Computed values

- ZnIn2Te3S in P1: DFT-HSE06 calculated least direct gap 1.70 eV, calculated band gap with spin-orbit coupling 1.48 eV, calculated least direct gap with spin-orbit coupling 1.48 eV
- rhombohedral CrCsTe2 in R3m, no. 160: DFT-HSE06 calculated least direct gap 1.69 eV, calculated band gap with spin-orbit coupling 0.77 eV
- triclinic (C4H10N2)(C6H6O2) in P-1, no. 2: DFT-HSE06 calculated least direct gap 4.18 eV, calculated band gap with spin-orbit coupling 4.15 eV
- orthorhombic FeCaB14 in Imma, no. 74: DFT-r2SCAN calculated least direct gap 0.68 eV
- monoclinic Rh2AlNa2O6 in C2/m, no. 12: DFT-HSE06 calculated least direct gap 1.99 eV
- La2O2(SeO4) in C2/c: DFT-HSE06 calculated least direct gap 5.40 eV, calculated band gap with spin-orbit coupling 5.24 eV
- monoclinic SnBa2Te2Se2 in P21/m, no. 11: DFT-HSE06 calculated least direct gap 1.59 eV, calculated band gap with spin-orbit coupling 1.31 eV, calculated least direct gap with spin-orbit coupling 1.47 eV
- tetragonal PdRb2Br5 in P4/mmm, no. 123: DFT-HSE06 calculated least direct gap 0.32 eV
- orthorhombic NbIrCsO6 in Imma, no. 74: DFT-HSE06 calculated least direct gap 1.39 eV
- trigonal Ca3TeSe2 in P-3m1, no. 164: DFT-HSE06 calculated least direct gap 3.20 eV, calculated band gap with spin-orbit coupling 2.02 eV, calculated least direct gap with spin-orbit coupling 3.13 eV
- monoclinic C3H5NO in P21/c, no. 14: DFT-HSE06 calculated least direct gap 5.29 eV, calculated band gap with spin-orbit coupling 5.24 eV
- tetragonal VRb2CsSe4 in I-42m, no. 121: DFT-HSE06 calculated least direct gap 2.12 eV, calculated band gap with spin-orbit coupling 2.08 eV
- monoclinic ZnCu2B2O6 in P21/c, no. 14: DFT-HSE06 calculated least direct gap 4.01 eV
- tetragonal Zn2KRb2F7 in I4/mmm, no. 139: DFT-HSE06 calculated least direct gap 7.92 eV, calculated band gap with spin-orbit coupling 6.61 eV
- monoclinic Co3NbP4O16 in Pm, no. 6: DFT-HSE06 calculated least direct gap 1.82 eV
- melilite-type MnSr2Ge2OS6: DFT-HSE06 calculated least direct gap 3.46 eV [experiment: band gap 3.2 eV (powder, diffuse reflectance)]
- rhombohedral KCsI2 in R-3m, no. 166: DFT-HSE06 calculated least direct gap 4.94 eV, calculated band gap with spin-orbit coupling 4.60 eV, calculated least direct gap with spin-orbit coupling 4.60 eV
- CsCrP2Se7 in C2: DFT-HSE06 calculated least direct gap 2.42 eV
- orthorhombic ErSeI in Pmmn, no. 59: DFT-HSE06 (remark: 4f levels left out) calculated least direct gap 2.99 eV, calculated band gap with spin-orbit coupling 2.76 eV, calculated least direct gap with spin-orbit coupling 2.76 eV
- orthorhombic PuPaCa2O8 in Cmmm, no. 65: DFT-HSE06 calculated least direct gap 2.48 eV
- triclinic CuGeF6 in P-1, no. 2: DFT-HSE06 calculated least direct gap 4.84 eV
- monoclinic Co3YO6 in C2/m, no. 12: GW (G₀W₀@r2SCAN) calculated least direct gap 2.71 eV, quasiparticle weight at valence top 0.68, quasiparticle weight at conduction bottom 0.69, calculated band gap with spin-orbit coupling 2.68 eV, calculated least direct gap with spin-orbit coupling 2.71 eV
- trigonal MgBa3Si2O8 in P-3, no. 147: DFT-HSE06 calculated least direct gap 6.61 eV, calculated band gap with spin-orbit coupling 6.59 eV
- tetragonal Ga2MgSiN4 in I-42m, no. 121: DFT-HSE06 calculated least direct gap 4.38 eV, calculated band gap with spin-orbit coupling 4.19 eV
- orthorhombic Tl2CsF7 in Cmmm, no. 65: DFT-HSE06 calculated least direct gap 4.03 eV, calculated band gap with spin-orbit coupling 3.85 eV, calculated least direct gap with spin-orbit coupling 4.04 eV
- triclinic CoMgO3 in P-1, no. 2: r2SCAN+U calculated least direct gap 1.60 eV
- monoclinic CuAgF3 in C2/c, no. 15: DFT-HSE06 calculated least direct gap 3.86 eV
- orthorhombic tetralithium orthosilicate (Li4SiO4) in Cmcm, no. 63: DFT-HSE06 calculated least direct gap 7.35 eV, calculated band gap with spin-orbit coupling 7.35 eV
- Ba4SiTeI2 in P2/m: DFT-HSE06 calculated least direct gap 0.33 eV, calculated band gap with spin-orbit coupling 0.33 eV, calculated least direct gap with spin-orbit coupling 0.33 eV
- monoclinic MoInO4 in C2/c, no. 15: DFT-HSE06 calculated least direct gap 1.95 eV
- rhombohedral PuTlSe2 in R-3m, no. 166: r2SCAN+rVV10 calculated least direct gap 0.79 eV, calculated band gap with spin-orbit coupling 0.35 eV
- La2PmCuS5 in Cmc21: DFT-HSE06 (remark: 4f levels left out) calculated least direct gap 0.53 eV